1. ZnPtSn [F-43m]: DFT (PBEsol) bulk modulus B0 122 GPa
2. WPt5 [P-62m]: EAM (force field) bulk modulus B0 229 GPa
3. FeNbF6 (iron niobium fluoride) [Fm-3m]: DFT (PBEsol) bulk modulus B0 86 GPa
4. CsCo2P2 [I4/mmm]: GAM bulk modulus B0 52 GPa
5. ordered Mg0.5Cd0.25Hg0.25Se [I-42m]: DFT (PBEsol) bulk modulus B0 49 GPa
6. TiGaAl [P-6m2]: DFT (PBEsol) bulk modulus B0 117 GPa
7. YLu3Zn2In2 intermetallic [P-4m2]: PET-OMat-S (machine-learned potential) bulk modulus B0 62 GPa
8. AlB2-type zirconium boride: DFT (PBEsol) bulk modulus B0 251 GPa [expt.: bulk modulus 240.1 GPa (single crystal, 300 K, rectangular parallelepiped resonance)]
9. Rh3Ga2Al intermetallic [P4/mmm]: DFT (r2SCAN) bulk modulus B0 212 GPa
10. TiTaAl2 intermetallic [Pmmm]: PET-OMAD-S (machine-learned potential) bulk modulus B0 128 GPa
11. HfZrMoRh intermetallic [P4mm]: DFT (PBEsol) bulk modulus B0 179 GPa
12. platinum: DFT (r2SCAN) bulk modulus B0 274 GPa [expt.: bulk modulus 280 GPa (polycrystal, annealed, commercial purity)]
13. Ba2CuPdSn6 intermetallic [Amm2]: PET-MAD-S 1.6 (machine-learned potential) bulk modulus B0 54 GPa
14. NiRh3Si8 (nickel rhodium silicide) [Pm-3m]: DFT (PBEsol) bulk modulus B0 176 GPa
15. Zr5In3 intermetallic [Cmmm]: DFT (PBEsol) bulk modulus B0 101 GPa
16. KNaTiWN4 [I-4]: MACE-MPA-0 (machine-learned potential) bulk modulus B0 42 GPa
17. Y6AsPS4 [C2/m]: PET-OMat-S (machine-learned potential) bulk modulus B0 86 GPa
18. CaNi4AsP2 [P4/mmm]: hybrid DFT (HSE06) bulk modulus B0 144 GPa
19. Sc2AuGa3 intermetallic [P3m1]: MACE-MPA-0 (machine-learned potential) bulk modulus B0 81 GPa
20. Ru4RhPt intermetallic [P-6m2]: PET-MAD-S 1.6 (machine-learned potential) bulk modulus B0 274 GPa
21. ordered Mg0.25Cd0.5Hg0.25Se [Amm2]: PET-OMat-S+D3(BJ) (machine-learned potential) bulk modulus B0 49 GPa
22. ordered K0.25Na0.25Li0.5BeSb0.25P0.75 [Cm]: DFT (PBEsol) bulk modulus B0 47 GPa
23. SrMgZn2Ge2 (strontium magnesium zinc germanide) [P-3m1]: PET-MAD-S 1.6 (machine-learned potential) bulk modulus B0 51 GPa
24. TaRuBi intermetallic [F-43m]: DFT (PBEsol) bulk modulus B0 174 GPa